Simulation summary

Within r²SCAN, cubic ZrO2 is found to have a static εr of 39.8. When it is measured, the static permittivity is 29.3 (cubic).
PdBr2 [C2/c] (+1.2% shear strain between [001] and [010]) was studied in PBE+D3(BJ) (remark: doubtful), where its static εr equals 7.4.
Within PBEsol, orthorhombic BaCl2 [Pnma] is found to have a static εr of 10.4. Measurements on BaCl2 (Pnma) find a static permittivity of 9.81 (298 K).
α-GaN (constrained to the AlN lattice) was studied in PBEsol, where its static εr equals 9.2. As measured, unstrained GaN (P63mc) has a static permittivity of 10 (300 K).
ordered In0.5Ga0.5S [Pmn21] was studied in PBEsol, where its static εr equals 16.8.
Within PBE, zinc-blende ZnSe [F-43m] (+0.5% biaxial strain in the (001) plane) (remark: doubtful) is found to have a static εr of 11.0. Experimentally, unstrained ZnSe (cubic, F-43m) has a static permittivity of 9.1 (300 K).
Within PBEsol, CsCl [Fm-3m] (constrained to the RbCl lattice) is found to have a static εr of 4.9. Experimentally, unstrained CsCl (phase not stated) has a static permittivity of 7.2 (single crystal, low frequency).
ordered In0.5Al0.5N [P3m1] was studied in PBEsol (remark: doubtful), where its static εr equals 11.0.
β-PbF2 was studied in LDA, where its static εr equals 24.3. Experimentally, it has a static permittivity of 29.3 (cubic).
β-Si3N4 (biaxial ε∥ = +0.8%, (0001) plane) was studied in PBEsol, where its static εr equals 8.2. Experiment gives unstrained Si3N4 (β, P63/m) a static permittivity of 7.9 (ceramic, 298 K).
Within PBEsol, α-quartz GeO2 [P3221] (+3% biaxial strain in the (0001) plane) is found to have a static εr of 6.2. As measured, unstrained GeO2 (P42/mnm) has a static permittivity of 14.5 (single crystal, in the basal plane, infrared reflectance).
ordered YSc0.5In0.5N2 [Cm] (biaxial ε∥ = -1%, (001) plane) was studied in r²SCAN, where its static εr equals 49.6.
Within r²SCAN, α-LiH2N [I-4] is found to have a static εr of 6.3.
Within PBE, ordered Mg0.25Zn0.75O [P3m1] (biaxial ε∥ = +0.5%, (0001) plane) (remark: doubtful) is found to have a static εr of 9.3.
ordered NaCl0.5Br0.5 [R-3m] (under biaxial strain of +2% in the (10-10) plane, other dimensions fixed) was studied in PBE, where its static εr equals 7.6.
Within PBE+D3(BJ), ordered W0.25Mo0.75S1.25Se0.75 [Pm] (+3% uniaxial deformation along [010]) is found to have a static εr of 13.4.
Mg4ZrSiO8 [C2/m] was studied in PBE, where its static εr equals 15.7.
Within PBE+D3(BJ), BeZnSeTe [Pmm2] (biaxial ε∥ = +1.2%, (100) plane) is found to have a static εr of 15.7.
Na2CaOF2 [P4/mmm] was studied in PBEsol, where its static εr equals 6.1.
Within PBEsol, ordered AlP0.5As0.5 [R3m] (biaxial ε∥ = +3%, (0001) plane) is found to have a static εr of 11.5.
rock-salt MgSe [Fm-3m] was studied in PBE, where its static εr equals 19.7.
BaSrTi2O6 [R3m] was studied in PBEsol (remark: doubtful), where its static εr equals 133.4. In experiments on Ba0.5Sr0.5TiO3 (alloy, Pm-3m), the static permittivity is 1908 (at 1 kHz).
Li2SeO4 [Cmcm] (constrained to the Li2SO4 lattice) was studied in PBEsol, where its static εr equals 10.3.
HfGeSi4N8 [Pm] was studied in PBEsol, where its static εr equals 9.7.